| crystal | space group | experiment | method | volume [Å³ per atom] |
|---|---|---|---|---|
| chromium(IV) oxide | I4/m, tetragonal | CrO2 (P42/mnm): volume = 9.50 Å³/atom (diffraction) | r2SCAN+rVV10 | 11.5 |